According to MACE-MPA-0+D3(BJ) (machine-learned potential), ordered InSe0.75S0.25 (Pm) has a ΔE_f of -0.53 eV/atom.

At the DFT-r2SCAN level, VCrMnGe (F-43m) (remark: doubtful) shows a ΔE_f of -0.16 eV/atom.

According to DFT-HSE06, CdCo2F6 (P-31m) has a ΔE_f of -2.48 eV/atom.

At the DFT-HSE06 level, AlC2MgV4 (P-6m2) (remark: doubtful: it includes the strain energy of another functional's geometry) shows a ΔE_f of -0.48 eV/atom.

According to DFT-PBEsol, CuS2Sc5Se6 (R3m) has a ΔE_f of -1.56 eV/atom.

Measurements on Zn2TiO4 (P4322) find a formation enthalpy of -1649.8 kJ/mol (tetragonal, 298 K). At the DFT-r2SCAN level, Zn2TiO4 (P4322) shows a ΔE_f of -2.36 eV/atom.

According to DFT-r2SCAN, Hg3Pb3S5Se (Cm) has a ΔE_f of -0.35 eV/atom.

In experiments on ScZn (Pm-3m), the formation enthalpy is -83 kJ/mol (298 K, high-temperature direct synthesis calorimetry). According to DFT-r2SCAN, B2 ScZn (Pm-3m) has a ΔE_f of -0.42 eV/atom.

At the BEEF-vdW level, Cs4O4Ru (C2/m) (remark: doubtful: it includes the strain energy of another functional's geometry) shows a ΔE_f of -1.25 eV/atom.

According to AM05, Ba2S4SeSi (Cm) (remark: doubtful: it includes the strain energy of another functional's geometry) has a ΔE_f of -1.29 eV/atom.

At the MACE-MPA-0 (machine-learned potential) level, La2Cu5PdNi4 (Cmmm) shows a ΔE_f of -0.29 eV/atom.

According to PET-OMat-S (machine-learned potential), NbPdTi2 (P4/mmm) has a ΔE_f of -0.33 eV/atom.

According to rev-vdW-DF2, ordered In0.875Ga0.125S (Cm) has a ΔE_f of -0.61 eV/atom.

At the DFT-PBEsol level, ordered Hg0.2Zn0.8Se0.2Te0.8 (Cm) shows a ΔE_f of -0.38 eV/atom.

At the DFT (LDA) level, Al2CuNi (R3m) (remark: doubtful: it includes the strain energy of another functional's geometry) shows a ΔE_f of -0.09 eV/atom.

According to DFT-r2SCAN, O3VZn (P-1) has a ΔE_f of -2.14 eV/atom.

According to DFT (LDA), KMgRbSnTe4 (I222) has a ΔE_f of -0.75 eV/atom.

According to DFT-r2SCAN, Se4V3 (P63/m) has a ΔE_f of -0.85 eV/atom.

At the BEEF-vdW level, CdCu2S2Se2Si (Fmm2) (remark: doubtful: it includes the strain energy of another functional's geometry) shows a ΔE_f of -0.45 eV/atom.

At the DFT-HSE06 level, ordered PdNiSn0.25Ge0.75 (Fmm2) shows a ΔE_f of -0.52 eV/atom.

At the DFT (LDA) level, MgN6 (Fddd) (remark: doubtful: it includes the strain energy of another functional's geometry) shows a ΔE_f of -0.18 eV/atom.

According to DFT-PBEsol, CoMgZr (Cmcm) has a ΔE_f of -0.21 eV/atom.

According to PET-MAD-S 1.6 (machine-learned potential), Ba2SrCaSe4 (P2/m) has a ΔE_f of -2.37 eV/atom.

At the DFT-HSE06 level, Ga6AlN7 (R3m) (remark: doubtful: it includes the strain energy of another functional's geometry) shows a ΔE_f of -0.73 eV/atom.

According to rVV10, AtCl3 (Cmc21) has a ΔE_f of -0.55 eV/atom.

Measurements on AuSn4 (Aea2) find a formation enthalpy of -39.5 kJ/mol (by solution calorimetry). At the BLYP level, η-AuSn4 (Ccce) (remark: doubtful: it includes the strain energy of another functional's geometry) shows a ΔE_f of 0.12 eV/atom.

At the r2SCAN+SOC level, InMgScZn (F-43m) (remark: doubtful: it includes the strain energy of another functional's geometry) shows a ΔE_f of -0.32 eV/atom.

According to DFT-PBEsol, ordered SrYAuSe1.5S1.5 (Pm) has a ΔE_f of -1.52 eV/atom.

According to DFT-HSE06, Ga5P2AsSb2 (Imm2) has a ΔE_f of -0.34 eV/atom.

According to r2SCAN+SOC, Ge2Hf3Ru3Si (P-62m) has a ΔE_f of -0.90 eV/atom.

At the DFT (LDA) level, WMoSTe3 (P21/m) (remark: doubtful: it includes the strain energy of another functional's geometry) shows a ΔE_f of -0.32 eV/atom.

At the DFT-r2SCAN level, CoMnRhTi (F-43m) (remark: doubtful: it includes the strain energy of another functional's geometry) shows a ΔE_f of -0.55 eV/atom.